{"compound": "TlKF2", "space_group": "R-3m", "method": "PET-MAD-S 1.6 (machine-learned potential)", "remark": "without LO-TO splitting", "highest Γ-point phonon frequency [cm-1]": 250}
{"compound": "cubic CsNa2As", "space_group": "Fm-3m", "method": "PET-OMAD-S (machine-learned potential)", "V/N [Å3/atom]": 28.0}
{"compound": "orthorhombic ordered PbSbO2Br0.5Cl0.5", "space_group": "Amm2", "system": "uniaxially strained by -0.8% along [001]", "method": "PBEsol", "V/N [Å3/atom]": 18.9}
{"compound": "triclinic ordered CsVTe0.5S0.5Se2", "space_group": "P1", "method": "MACE-MPA-0 (machine-learned potential)", "polycrystalline shear wave velocity [km/s]": 1.059, "Debye temperature from elastic constants [K]": 108.9}
{"compound": "orthorhombic NbAl", "space_group": "Cmcm", "method": "PET-OMat-S (machine-learned potential)", "V/N [Å3/atom]": 17.1}
{"compound": "SiSSe", "space_group": "Ima2", "system": "at 4 GPa", "method": "HSE06+D3", "calculated smallest valence-to-conduction band gap at the same k-point [eV]": 3.356}
{"compound": "pyrochlore-type scandium disilicate", "system": "-3% (111) biaxial strain, out-of-plane dimension fixed", "method": "r2SCAN", "E_strain [meV per atom]": 35.23, "average of the two in-plane principal stresses (tension taken as positive) [GPa]": -22.26}
{"compound": "tetragonal STO", "space_group": "I4/mcm", "system": "strained +3.6% in shear between [110] and [001]", "method": "HSE06", "remark": "without LO-TO splitting", "highest Γ-point phonon frequency [cm-1]": 852, "lab value": "unstrained SrTiO3 (cubic perovskite, Pm-3m): highest zone-centre phonon = 546 cm⁻¹ (earlier experimental reports)"}
{"compound": "orthorhombic CdVAlO4", "space_group": "Imma", "method": "HISS", "calculated energy gap [eV]": 3.97}
{"compound": "tetragonal NbSe2 (niobium diselenide)", "space_group": "P4_2/mnm", "system": "2.5 GPa", "method": "HSE06", "V/N [Å3/atom]": 22.5, "lab value": "NbSe2 (P-6m2) at ambient pressure: volume = 22.24 Å³/atom (diffraction)"}
{"compound": "orthorhombic TaMo2Cu6Al3", "space_group": "Cmmm", "method": "r2SCAN", "E_form [eV atom⁻¹]": -0.07}
{"compound": "rhombohedral In6TeS12", "space_group": "R-3", "method": "r2SCAN", "remark": "doubtful: it relaxed to a cell whose proportions differ from the given one's by over 8%", "bulk elastic modulus [GPa]": 26}
{"compound": "orthorhombic KAuS", "space_group": "Pnma", "method": "PBEsol", "calculated smallest valence-to-conduction band gap at the same k-point [eV]": 1.913}
{"compound": "monoclinic Tl3In2Cl2Br3", "space_group": "Cm", "method": "r2SCAN", "V/N [Å3/atom]": 35.3}
{"compound": "monoclinic Si (silicon)", "space_group": "C2/m", "system": "uniaxial [100] strain of +2%, laterally clamped", "method": "HSE12s", "calculated smallest valence-to-conduction band gap at the same k-point [eV]": 1.156, "lab value": "unstrained Si (Fd-3m): smallest direct gap = 3.3 eV (approximate direct optical transition threshold)"}
{"compound": "monoclinic Al2Se3 (aluminium selenide)", "space_group": "Cc", "system": "(001) in-plane biaxial strain of -2%", "method": "HISS", "calculated energy gap [eV]": 3.49, "lab value": "unstrained Al2Se3 (Cc): band gap = 3.1 eV"}
{"compound": "tetragonal Pt2Cu", "space_group": "I4/mmm", "method": "r2SCAN", "mean density of states in a window of roughly ±0.2 eV centred on E_F [states/eV per atom]": 1.154, "⟨v_F⟩ [10⁵ m/s]": 3.698, "Drude plasma energy ħω_p averaged over directions [eV]": 6.805, "ω_p (basal plane) [eV]": 7.315, "intraband plasma frequency ω_p (E ∥ c) [eV]": 5.649, "bulk resistivity × MFP, directional mean [10⁻¹⁶ Ω m²]": 5.953}
{"compound": "SnSTe", "space_group": "C2/m", "method": "PBEsol+SOC", "calculated energy gap [eV]": 0.00}
{"compound": "CoAsS4", "space_group": "C2/m", "method": "MS-PBEl", "calculated smallest valence-to-conduction band gap at the same k-point [eV]": 0.819}
{"compound": "monoclinic MgPb2SnSe4", "space_group": "P2/m", "method": "SCAN", "calculated energy gap [eV]": 0.00}
{"compound": "orthorhombic V3Cu", "space_group": "Cmmm", "system": "10 GPa", "method": "PET-OMat-S (machine-learned potential)", "remark": "without LO-TO splitting", "highest Γ-point phonon frequency [cm-1]": 301}
{"compound": "zinc-blende gallium(III) nitride", "space_group": "F-43m", "system": "4 GPa", "method": "HSEsol", "calculated smallest valence-to-conduction band gap at the same k-point [eV]": 3.291, "lab value": "GaN (cubic, F-43m) at ambient pressure: band gap = 3.3 eV"}
{"compound": "antiperovskite tetramanganese nitride", "method": "PET-OMat-S (machine-learned potential)", "V/N [Å3/atom]": 10.5, "lab value": "volume = 11.57 Å³/atom (diffraction)"}
{"compound": "hexagonal La2GaAl2Ge", "space_group": "P-6m2", "method": "rev-vdW-DF2", "mean density of states in a window of roughly ±0.2 eV centred on E_F [states/eV per atom]": 0.410, "G_Hill [GPa]": 52.82, "VRH Young's modulus [GPa]": 126.2, "elastic tensor component C11 [GPa]": 149.4, "elastic tensor component C12 [GPa]": 40.21, "elastic tensor component C13 [GPa]": 38.48}
{"compound": "orthorhombic Co2RhNi3Mg6", "space_group": "Immm", "method": "HSE06", "calculated energy gap [eV]": 0.00}
{"compound": "Cd4Hg2S4TeSe", "space_group": "P1", "method": "TPSS", "electron effective mass [m₀]": 0.06}
{"compound": "tetragonal Rb2KTeH", "space_group": "P4/mmm", "system": "uniaxially strained by +2% along [100]", "method": "HSE06", "calculated smallest valence-to-conduction band gap at the same k-point [eV]": 3.374}
{"compound": "Al4As3Sb", "space_group": "R3m", "method": "PBEsol", "bulk elastic modulus [GPa]": 66}
{"compound": "rhombohedral LuGa2AlO6", "space_group": "R-3", "method": "WC", "m_h* (harmonic average over directions) [m₀]": 2.190}
{"compound": "monoclinic CuCdI3", "space_group": "C2/m", "method": "r2SCAN+D3(BJ)", "static dielectric constant": 8.6}
{"compound": "cubic ordered Sn0.5Ge0.5", "space_group": "F-43m", "system": "(110) in-plane biaxial strain of -1.5%", "method": "LDA", "mean density of states in a window of roughly ±0.2 eV centred on E_F [states/eV per atom]": 0.040, "E_strain [meV per atom]": 4.650, "average of the two in-plane principal stresses (tension taken as positive) [GPa]": -1.785}
{"compound": "hexagonal CaYPd4Ga2", "space_group": "P-6m2", "method": "r2SCAN", "mean density of states in a window of roughly ±0.2 eV centred on E_F [states/eV per atom]": 0.479}